[PBEsol+D3] BeCd4Se2Te3 (Cm), (010) facet, t_film = 6.5 Å: ionization potential = 5.52 eV
[PBEsol+D3] Mg2SnO4 (Pbam), (100) facet, t_film = 5.2 Å: ionization potential = 6.54 eV
[optB88-vdW] HfO2, (100) film, with a thickness of about 8 Å: ionization potential = 7.49 eV
[PW91] CaCl2 (Fm-3m), (111) facet, t_film = 11.5 Å: ionization potential = 7.40 eV
[DFT-LDA] Mg2SSe (P4/mmm), (110) surface, 10.6 Å film: ionization potential = 5.58 eV
[PBE+D3] Sb2TeSe2, sheet: ionization potential = 5.14 eV
[DFT-LDA] Na4MgTe2Cl2 (I4/mmm), (100) facet, t_film = 8.8 Å: ionization potential = 4.53 eV
[vdW-DF-cx] rhombohedral WS2, sheet, thickness 1 layer: ionization potential = 5.80 eV [experiment: WS2 (R3m): ionisation energy 5.74 eV (film, 1 layer)]
[GGA-PBE] ferroelectric LiTaO3 (R3c), (11-20) facet, t_film = 10.4 Å: ionization potential = 6.65 eV
[DFT-LDA] zinc-blende AlN, (110) facet, t_film = 4.6 Å: ionization potential = 5.39 eV [experiment: AlN (P63mc): ionisation energy 9.5 eV (air-exposed epitaxial film, unchanged after sputter and anneal, synchrotron ARUPS)]
[RPBE] ZrSSe (P63mc), sheet, thickness 1 layer: ionization potential = 6.50 eV
[GGA-PBEsol] Ga3P2As (Imm2), (010) facet, t_film = 17.5 Å: ionization potential = 5.09 eV
[r2SCAN+D3(BJ)] Cu2SO4 (Fddd), sheet, 3-layer slab: ionization potential = 5.15 eV
[vdW-DF2] Si3H, sheet, Br substitution at the outermost H sites: ionization potential = 5.42 eV
[r²SCAN] ordered In0.5Ga0.5P (Pmn21), (110) facet, t_film = 10.7 Å: ionization potential = 4.81 eV
[WC] rock-salt NaCl (Fm-3m), (110) surface, 9.9 Å film: ionization potential = 6.20 eV [experiment: NaCl (Fm-3m): ionisation energy 8.54 eV (photoelectric threshold)]
[HSE06@PBE] MoSeS, sheet (remark: doubtful): ionization potential = 5.81 eV
[GGA-PBE] beta-BaZn2As2, (101) facet, t_film = 3.9 Å: ionization potential = 3.76 eV
[GGA-PBE] CaYAsS (P4/mmm), (110) facet, t_film = 11.4 Å: ionization potential = 3.94 eV
[rev-vdW-DF2] orthorhombic ZnAs, (001) facet, t_film = 7.6 Å: ionization potential = 4.93 eV
[optB88-vdW] InBP2 (R3m), (11-20) facet, t_film = 5.4 Å: ionization potential = 4.43 eV
[HSE06@PBE] ordered GeS0.5Te0.5 (Cm), (010) facet, t_film = 8.0 Å: ionization potential = 4.99 eV
[HSE06@PBE] GaSb, (110) film, approximately 13 Å thick, with As on the outermost Sb sites: ionization potential = 4.85 eV
[r²SCAN] YScAlN3 (P3m1), (11-20) facet, t_film = 9.5 Å: ionization potential = 3.24 eV